1. AlNbO₄ (space group P-4m2): r2SCAN meta-GGA volume 9.8 A^3/atom
2. ordered Cd₀.₅Zn₀.₅S₀.₅Se₀.₅ (space group P3m1): PET-OMat-S+D3(BJ) (machine-learned potential) volume 23.9 A^3/atom
3. TiTaCoAl₃ (space group Amm2), ε_biax = +1.5% in the (010) plane: PET-OMat-S (machine-learned potential) volume 15.2 A^3/atom
4. GeSi₂O₆ (space group C222), under uniaxial strain of +0.5% in the [010] direction: rigid-ion Morse (force field) volume 14.9 A^3/atom
5. C (space group R-3m): rVV10 volume 9.1 A^3/atom [expt.: C (Fd-3m): volume 5.67 Å³/atom (323 K, diffraction)]
6. Ga₃NSb₂ (space group I-4m2): PET-OMat-S (machine-learned potential) volume 22.7 A^3/atom
7. NdRh₃C (space group Pm-3m), ε_biax = +1.5% in the (001) plane: r2SCAN meta-GGA volume 15.1 A^3/atom
8. TiNiCu (space group I4mm): vdW-DF2 volume 13.8 A^3/atom
9. ZnHgSeTe (space group R3m): PBE+D3(BJ) volume 28.3 A^3/atom
10. AlTaO₄ (space group C2/m), ε_biax = -0.75% in the (001) plane: DFT (PBE) volume 12.0 A^3/atom [expt.: unstrained AlTaO4 (C2/m): volume 11.73 Å³/atom (diffraction)]
11. E-phase TiNiSi, ε_biax = -1% in the (010) plane: SevenNet-l3i5 (machine-learned potential) volume 13.1 A^3/atom [expt.: unstrained TiNiSi (Pnma): volume 13.19 Å³/atom (diffraction)]
12. ordered LiTa₀.₅Nb₀.₅O₃ (space group R3), ε_biax = +1% in the (0001) plane: PET-MAD-S 1.6 (machine-learned potential) volume 11.3 A^3/atom
13. KHgAs3O6 (space group R3): MACE-MPA-0 (machine-learned potential) volume 20.5 A^3/atom
14. Sr₂HfNbO₆ (space group P4/m): MACE-MPA-0 (machine-learned potential) volume 13.8 A^3/atom
15. Au: DFT-LDA volume 16.9 A^3/atom [expt.: volume 16.88 Å³/atom (293 K, diffraction)]
16. MoWO₅ (space group I4mm), 5 GPa: rev-vdW-DF2 volume 17.0 A^3/atom
17. ScAl3N4 (space group C2/m): DFT (PBEsol) volume 10.6 A^3/atom
18. TiO₂ (space group P3₂21), ε_biax = +2.4% in the (11-20) plane: PET-OMAD-S (machine-learned potential) volume 19.9 A^3/atom [expt.: unstrained TiO2 (P42/mnm): volume 10.39 Å³/atom (300 K, diffraction)]
19. C14 TiZn₂ (space group P6₃/mmc), ε_biax = +1.5% in the (0001) plane: DFT (PBEsol) volume 14.7 A^3/atom [expt.: unstrained TiZn2 (P63/mmc): volume 15.19 Å³/atom (diffraction)]
20. C15 CaAl2 (space group Fd-3m): r2SCAN meta-GGA volume 21.2 A^3/atom [expt.: volume 21.49 Å³/atom (diffraction)]
21. AuNiSnBi (space group P3m1): MACE-MPA-0 (machine-learned potential) volume 21.8 A^3/atom
22. NiGaAlO4 (space group Imma): PBE+U volume 10.2 A^3/atom
23. GeSiO4 (space group P21), +2% biaxial strain in the (001) plane: PET-MAD-S 1.6 (machine-learned potential) volume 15.1 A^3/atom
24. ordered W₀.₂₅Mo₀.₇₅N (space group P2/m): DFT (PBE) volume 10.1 A^3/atom